As measured, ZnTe (P63mc) has a band gap of 2.3 eV (nanostructure, micro-photoluminescence of single nanowires at room temperature).
Task: estimate the CAM-B3LYP result for Fe_Zn in wurtzite ZnTe (x_Fe = 5.56%) (remark: doubtful).
Answer: theoretical widest gap near the Fermi level 4.877 eV

Q: What does AM05 give for monoclinic Ag1 Cr1 Cs2 Cu1 Te4 in No. 8?
A: The magnetic moment is 0.31 μB/atom.

Q: What does HSE06+D3 give for rhombohedral Hf1 S2 in No. 166?
A: The volume is 23.2 Å³/atom.

Q: What does MACE-MPA-0 (machine-learned potential) give for tetragonal Ca2 Ni11 Pd1 Ta2 in No. 139?
A: The shear modulus (Hill average) is 56.98 GPa, the Young's modulus (Hill average) is 149.3 GPa, the highest zone-centre vibration of the computed cell is 271.5 cm⁻¹, the energy of mixing from CaTaPd6 and CaTaNi6 in the P4/mmm structure is 41.29 meV/atom, the Poisson's ratio (Hill average) is 0.310 and the longitudinal speed of sound in a polycrystal is 4.770 km/s.

Task: estimate the HSE06 result for orthorhombic ordered Mg0.25Cd0.75S0.75Se0.25 in No. 47.
Answer: formation energy -0.81 eV/atom

Task: estimate the r²SCAN+SOC result for V_Sr (q = 0) in tetragonal Au1 Sr1 Zn3 in No. 107 (25-atom host supercell).
Answer: density of states within about 0.4 eV of the Fermi level 0.440 states/eV per atom

Task: estimate the PBEsol result for tetragonal Ag1 Cu1 Mg1 in No. 129 (remark: doubtful: the k-mesh, or the interpolation on it, may be too coarse).
Answer: lattice constant a 3.050 Å and lattice constant c 10.01 Å

Experiment gives Ag2 Hg1 I4 (I-4) a band gap of 2.45 eV (nanostructure, diffuse reflectance).
Q: What does HSE06 give for tetragonal Ag2 Hg1 I4 in No. 111?
A: The theoretical widest gap near the Fermi level is 2.165 eV and the theoretical gap between filled and empty levels is 2.165 eV.